First-principles data

We ran HSE06+D3(BJ) on C6H2Cl2O4 (#14) and found that its theoretical direct band gap is 2.075 eV and its reciprocal of the direction-averaged inverse hole effective mass is 3.101 mₑ. We ran rSCAN on Mn2Mg2S3Se (#160) (remark: not the ground state; doubtful: it includes the strain energy of another functional's geometry) and found that its enthalpy of formation is -1.31 eV atom⁻¹. When Cu3TeO3F3 (R3) is calculated with PBEsol (remark: without LO-TO splitting), the maximum zone-center phonon frequency (no LO-TO splitting) is 551 cm^-1. We ran PBEsol on LiLuF4 (I41/a) (started as C2/c) and found that its total energy with respect to the I41/a structure is 0.000 meV per atom. When KMg3CdP3 (Pmm2) is calculated with r2SCAN, the softest optical mode frequency at q = 0 (negative if unstable) is 37.06 cm^-1. We ran MACE-MPA-0 (machine-learned potential) on W2Hf2N3 (#44) (-3% biaxial strain in the (010) plane) and found that its mean atomic volume is 11.7 A^3/atom. When NbInS3 (#11) (on the lattice of AuNbS3) is calculated with rev-vdW-DF2, the optical reflectivity at a wavelength of 589 nm is 36.33 %, the n(589 nm) is 2.947, the imaginary refractive index (589 nm) is 1.713, the n(193 nm) is 1.401 and the imaginary refractive index (193 nm) is 2.051. In experiments on C18H8S4 (P21/c), the volume is 12.03 Å³/atom (296 K, diffraction). When C18H8S4 (#14) is calculated with rVV10, the mean atomic volume is 11.6 A^3/atom. Experiment gives YSi2 (P6/mmm) a volume of 17.71 Å³/atom (diffraction). We ran PBEsol on ThSi2-type YSi2 (I41/amd) and found that its mean atomic volume is 18.7 A^3/atom. When Pd12Mn3Mo (#123) is calculated with PBEsol, the mean atomic volume is 14.4 A^3/atom. We ran LDA on ZrCaSO6 (#149) and found that its theoretical bandgap energy is 2.10 eV. When MoNiF6 (#148) (+2.4% uniaxial strain along [0001]) is calculated with HSE06, the theoretical bandgap energy is 2.31 eV. We ran PBEsol on Sn3GaMg4Ba2 (#115) and found that its DOS near EF (about ±0.2 eV) is 0.377 states/eV per atom. When LiCu2Au (#119) (+1.6% biaxial strain in the (110) plane) is calculated with PBEsol, the theoretical bandgap energy is 0.00 eV. We ran rSCAN on InB3P4 (#8) and found that its theoretical bandgap energy is 0.00 eV. When LiC2O2 (#12) is calculated with GW (G0W0@r²SCAN), the theoretical bandgap energy is 5.09 eV. Measurements on MnS (F-43m) at ambient pressure find a volume of 21.95 Å³/atom (diffraction). We ran PBEsol on MnS (#136) (at 7.5 GPa) and found that its mean atomic volume is 16.9 A^3/atom. When Na2CsP (#160) (on the lattice of CsNa2As) is calculated with HSE06, the theoretical direct band gap is 0.617 eV. Measurements on BeO (wurtzite, P63mc) find a band gap of 10.6 eV. When zinc-blende BeO is calculated with HSE06@PBE, the theoretical bandgap energy is 8.71 eV. We ran HSE06 on ZrFe4Hf (#216) and found that its DOS near EF (about ±0.2 eV) is 0.278 states/eV per atom, its spin polarization near the Fermi level is 76.62 % and its maximum local spin moment is 2.937 Bohr magnetons. When SnSTe (F-43m) (on the lattice of ReSTe) is calculated with PBEsol, the theoretical bandgap energy is 0.00 eV. When lacunar spinel GaNb4S8 is calculated with WC, the DOS near EF (about ±0.4 eV) is 0.509 states/eV per atom. When AgKO2 (#47) is calculated with SCAN, the theoretical bandgap energy is 1.00 eV. When VTaSi (#129) is calculated with PBEsol (remark: without LO-TO splitting), the maximum zone-center phonon frequency (no LO-TO splitting) is 428 cm^-1.